* elpasolite Rb2KInF6: PET-MAD-S 1.6 (machine-learned potential) ΔE_f -3.0 eV atom⁻¹
* GaAlO3 [R3m]: DFT (PBEsol) volume per atom 10 Å3/atom
* MoS2, sheet, +3% uniaxial strain along a shortest lattice vector, other dimensions held: DFT (PBEsol) (remark: doubtful: the k-points may have missed a band edge, or a crossing of bands) computed minimum direct energy gap 1.635 eV
* GeSi3O8 [Pmmm], uniaxial [001] strain of -1.5%, laterally clamped: SCAN hole effective mass (harmonic mean over directions) 1.248 mₑ
* cubic CaRuO3 [Pm-3m]: PW91 (remark: not the ground state) density of states N(E) averaged over approximately E_F ± 0.2 eV 0.422 states/eV per atom, spin polarization near E_F -6.74 %, maximum atom-resolved spin moment 1.204 μB
* In4AsN3 [Cm]: DFT-LDA density of states N(E) averaged over approximately E_F ± 0.2 eV 0.111 states/eV per atom
* Hg3SeTe2 [Imm2]: PET-MAD-S 1.6 (machine-learned potential) frequency of the lowest Γ-point optical mode (negative values denote imaginary frequencies) 20.05 cm^-1
* Nb3RuN4 [P3m1], +0.75% (0001) biaxial strain: DFT (PBEsol) computed band-gap energy 0.0 eV
* CsGaF4 [I-4m2]: r2SCAN meta-GGA computed band-gap energy 6.7 eV
* Mg2GeSiO6 [R3], +2% biaxial strain in (0001), no Poisson relaxation: SevenNet-0 (machine-learned potential) total energy per atom referenced to zero strain 11.46 meV per atom, mean biaxial stress (tension positive) 9.209 GPa
* GeSi3C4 [P3m1]: DFT (PBEsol) hole effective mass (harmonic mean over directions) 0.598 mₑ
* AlB7N8 [Cm], at 1 GPa: GFN1-xTB (tight binding) (remark: doubtful: it relaxed to a cell whose proportions differ from the given one's by over 8%) hole effective mass (harmonic mean over directions) 2.486 mₑ
* LiFeTiO4 [Imma]: PBE+U total magnetic moment per atom 0.0 μB/atom; vs lab value: LiFeTiO4 (spinel, Fd-3m): saturation moment per atom = 0.011 μB (not the sample quenched from 1000 C)
* CuPb4Se4S4 [R3m], -1.2% (0001) biaxial strain: DFT (PBE) unit cell dimension a 7.921 angstrom, unit-cell edge length c 19.55 angstrom, density 6.269 g/cm3, mean nearest-neighbour distance 2.589 angstrom, shortest center-to-vertex distance in the Se coordination polyhedron 2.448 angstrom, maximum first-shell bond length around selenium 2.830 angstrom
* MgZnO2 [P3m1], at 16 gigapascals: DFT (PBEsol) total (electronic + ionic) dielectric constant 9
* Zr2Ni [I4/mcm]: DFT (PBE) density of states N(E) averaged over approximately E_F ± 0.2 eV 1.023 states/eV per atom
* AlNbO4 [P-4m2]: MACE-MPA-0 (machine-learned potential) frequency of the lowest Γ-point optical mode (negative values denote imaginary frequencies) 31.63 cm^-1
* elpasolite Cs2LiLaCl6 [Fm-3m], at 4 GPa: HSE06@PBE computed band-gap energy 6.5 eV
* CuNbO3 [R-3c], under uniaxial strain of -1% in the [11-20] direction: DFT (PBE) volume per atom 11 Å3/atom; vs lab value: unstrained CuNbO3 (C2/m): volume = 13.54 Å³/atom (diffraction)
* open-framework Si (Si24), at 6 gigapascals: GLLB-SC hole effective mass (harmonic mean over directions) 0.316 mₑ; vs lab value: Si (phase not stated) at ambient pressure: hole mass = 0.16 m_e (smallest effective mass)
* CaMgTe4 [P21/c]: DFT (PBEsol) volume per atom 32 Å3/atom
* LuScTa2O8 [P2], -1.6% biaxial strain in the (001) plane: MACE-MPA-0 (machine-learned potential) volume per atom 12 Å3/atom
* Cu8O3S [P-42m], +2% uniaxial strain along [110]: DFT (PBEsol) effective mass of electrons 0.35 mₑ
* InGaAsP [Pmm2]: DFT (PBE) ΔE_f -0.3 eV atom⁻¹
* In4AlP5 [Cm], -0.75% uniaxial strain along [010]: DFT (PBEsol) volume per atom 24 Å3/atom
* WGeSn [C2/m]: DFT (PBEsol) ΔE_f 0.2 eV atom⁻¹
* PbCd3S2Se2 [Cm]: DFT (PBEsol) unit cell dimension a 15.77 angstrom, b-axis lattice constant 4.252 angstrom, unit-cell edge length c 7.454 angstrom, density 5.579 g/cm3, mean nearest-neighbour distance 2.607 angstrom, conventional-cell β 114.1 deg
* Zr2CSi [Pmmn]: r2SCAN meta-GGA volume per atom 16 Å3/atom
* akimotoite (MgSiO3): DFT (PBEsol) ΔE_f -2.8 eV atom⁻¹; vs lab value: formation enthalpy = -1490 kJ/mol, or -3.0875 eV/atom (ilmenite, 298 K)
* cubic BaZrO3, under uniaxial strain of +1.5% in the [001] direction: PET-OMat-S (machine-learned potential) total energy per atom referenced to zero strain 2.509 meV per atom, uniaxial stress (tension positive) 3.460 GPa
* AgAlO2 [Pna21], -1.2% biaxial strain in the (010) plane: WC total energy per atom referenced to zero strain 1.420 meV per atom, mean biaxial stress (tension positive) -1.492 GPa
* ScGa3O6 [R3]: GFN1-xTB (tight binding) arithmetic mean of the Voigt and Reuss shear moduli 44.20 GPa, modulus of elasticity (Hill average) 118.8 GPa, second-order elastic constant C11 223.8 GPa, second-order elastic constant C12 104.7 GPa, second-order elastic constant C13 70.00 GPa, second-order elastic constant C33 209.8 GPa